| Formula | Space group | Case | experiment | Functional | Remark | Result |
|---|---|---|---|---|---|---|
| rammelsbergite (NiAs2) | Pnnm | +3.6% uniaxial strain along [010] | - | DFT-LDA | - | density of states within about 0.2 eV of the Fermi level 0.424 states/eV per atom |
| ordered Mg₀.₇₅Zn₀.₂₅O | No. 221 | +1.2% shear deformation between [001] and [110] | - | HSE06@PBE | - | calculated band gap 4.01 eV |
| Na₂TiO₃ | No. 71 | - | Na2TiO3 (phase not stated): formation enthalpy = -1576.1 kJ/mol (298 K) | MACE-MPA-0 (machine-learned potential) | - | formation energy -2.42 eV per atom |
| LiFeS₂O₈ | No. 12 | 4 GPa | - | MACE-MPA-0 (machine-learned potential) | - | volume 10.9 Å³ per atom |
| ZrSnS4 | Cmmm | - | - | PET-OMat-S (machine-learned potential) | - | lowest optical phonon at the zone centre (negative if imaginary) -40.73 cm⁻¹ |
| BiSbSeTe₂ | No. 6 | +3% shear deformation between [010] and [100] | - | PBE+D3(BJ) | - | mean distance to the nearest neighbour 2.955 Å; shortest distance from Te to its first shell of neighbours 2.960 Å; longest distance from Te to its first shell of neighbours 3.154 Å |
| KBiHf₂O₆ | No. 25 | [010] axis strained uniaxially by -3% | - | GGA-PBE | - | mean electron effective mass 0.55 electron masses |
| AlCl3 | C2/m | - | volume = 22.09 Å³/atom (diffraction) | PET-MAD-S 1.6+D3(BJ) (machine-learned potential) | - | volume 22.1 Å³ per atom |
| SnS | Pnma | on the lattice of SnSe | unstrained SnS (Pnma): shear modulus = 14.5 GPa (ultrasonic pulse echo), Young's modulus = 39.6 GPa (ultrasonic pulse echo), Poisson's ratio = 0.37 (ultrasonic pulse echo) | rVV10 | - | shear modulus (Hill average) 10.69 GPa; Young's modulus (Hill average) 25.52 GPa; Poisson's ratio (Hill average) 0.194 |
| 2H-PbI₂ | No. 164 | - | a = 4.54 Å, density = 6.16 g/cm³ (specific gravity) | rev-vdW-DF2 | - | lattice constant a 4.572 Å; lattice constant c 7.019 Å; density 6.025 g/cm³; mean distance to the nearest neighbour 3.250 Å; shortest distance from I to its first shell of neighbours 3.250 Å; longest distance from I to its first shell of neighbours 3.250 Å |
| KLiSe | No. 129 | [100] axis strained uniaxially by +1.6% | - | HSE | - | calculated smallest direct gap 3.621 eV |
| GaAl₂As₃ | No. 156 | under biaxial strain of +2% in the (11-20) plane, other dimensions fixed | - | HSE06@PBE | - | calculated band gap 1.52 eV |
| CuZn₇C₂ | No. 123 | - | - | DFT-LDA | doubtful | density of states at the Fermi level 0.334 states/eV per atom |
| Mg₆S₃SeTe₂ | No. 156 | - | - | PET-OMat-S (machine-learned potential) | - | lowest optical phonon at the zone centre (negative if imaginary) 25.99 cm⁻¹ |
| Zn₅HgSe₅Te | No. 156 | - | - | DFT-LDA | - | formation energy -0.53 eV per atom |
| ordered Ta₀.₅Nb₀.₅N | No. 5 | under biaxial strain of +1% in the (010) plane, other dimensions fixed | - | r²SCAN+rVV10 | - | density of states within about 0.4 eV of the Fermi level 0.120 states/eV per atom |